- URhPtGaSi (Cmme): r²SCAN highest magnetic moment on any atom 2.42 μB, volume magnetization μ_0M 0.00 T, Fermi-level spin polarization magnitude 0.0 %, energy change from FM to the most stable non-FM ordering -35 meV per magnetic atom
- YGaO3 (P63/mmc): r²SCAN bulk elastic modulus 180 GPa
- Mn3AuN (Pm-3m, #221): r²SCAN volume 13.0 Å^3/atom
- (CNCl)3(CCl4) (R3, #146): r2SCAN+rVV10 ρ_calc 1.54 g/cm3, cohesive energy 3.77 eV per atom
- Na2PtIn (F-43m): r²SCAN E_form -0.31 eV per atom
- Ba2ZnH6 (C2, #5): r²SCAN ρ_calc 3.72 g/cm3, ΔE vs. competing phases 65 meV/atom, cohesive energy 2.62 eV per atom
- LiInTiO4 (Imma, #74): HSE06 calculated smallest direct band-gap energy E_g,dir 4.34 eV
- Rb2PtC2 (P-3m1, #164): G₀W₀@r2SCAN calculated minimum direct gap minus fundamental gap from G0W0, excluding exciton binding 0.00 eV
- NaCuSiF6 (P-31c, #163): r²SCAN volume 12.1 Å^3/atom
- monoclinic beta-molybdenum trioxide: r²SCAN volume 13.6 Å^3/atom; vs measured: MoO3 (Pnma): volume = 12.69 Å³/atom (diffraction)
- SrPa2O6 (I4/mmm, #139): HSE06 calculated smallest direct band-gap energy E_g,dir 3.75 eV
- HfICl (C2/m): r2SCAN+rVV10 net magnetic moment μ 0.00 μB per atom
- Rb2TaF7 (P-4m2, #115): PBE ρ_calc 4.06 g/cm3, ΔE vs. competing phases 6 meV/atom, cohesive energy 4.98 eV per atom
- cesium sodium hexacyanocobaltate(III) (Cs2NaCo(CN)6) (Fm-3m, #225): r²SCAN ρ_calc 2.61 g/cm3, ΔE vs. competing phases 32 meV/atom, cohesive energy 5.34 eV per atom
- BeSiF6 (R-3, #148): HSE06 calculated energy band gap 10.93 eV
- Gd4Ag15In5 (Cm, #8): r²SCAN (remark: the magnetic order is undecided) highest magnetic moment on any atom 7.20 μB, volume magnetization μ_0M 0.70 T, Fermi-level spin polarization magnitude 43 %, energy change from FM to the most stable non-FM ordering 1 meV per magnetic atom
- Na3GaTiO5 (Pna21, #33): r2SCANh volume 13.9 Å^3/atom
- Li2CrH4 (Pbam, #55): r²SCAN volume 8.0 Å^3/atom
- sodium nitrite (NaNO2) (Pmmn, #59): r²SCAN volume 13.2 Å^3/atom; vs measured: NaNO2 (Imm2): volume = 13.00 Å³/atom (30 K, diffraction)
- Co3Au5Ga4 (P4/mmm): r²SCAN E_form -0.09 eV per atom
- Zr3NiAl3Si2 (P-62m, #189): r²SCAN net magnetic moment μ 0.00 μB per atom
- Li2HgSn (Fm-3m, #225): r²SCAN ρ_calc 7.44 g/cm3, ΔE vs. competing phases 21 meV/atom, cohesive energy 2.06 eV per atom, DOS at the Fermi level 0.30 per eV per atom
- Ga5As3Te3 (Pmm2, #25): r2SCAN+rVV10 E_form -0.40 eV per atom
- CsKAg2Te2 (P-3m1): r2SCAN+rVV10 net magnetic moment μ 0.00 μB per atom
- Y2SnSe5 (I4/mmm, #139): r2SCAN+rVV10 calculated energy band gap 0.00 eV
- HgNiO2 (P63/mmc): r2SCAN+rVV10 volume 12.5 Å^3/atom
- Na5LiSb2 (Pmmn): r²SCAN ρ_calc 2.77 g/cm3, ΔE vs. competing phases 7 meV/atom, cohesive energy 2.11 eV per atom
- CsPdF3 (Pm-3m, #221): HSE06 calculated energy band gap 3.63 eV
- TaNiB (Pnma): PBE volume 11.1 Å^3/atom
- CaTiF5 (C2/c, #15): r²SCAN (remark: the magnetic order is undecided) net magnetic moment μ 0.14 μB per atom
- ScTi3N5 (Cm): r²SCAN net magnetic moment μ 0.00 μB per atom
- Pt2CrO6 (P42/mnm): r2SCAN+U elastic shear modulus 92 GPa, Young's modulus 247 GPa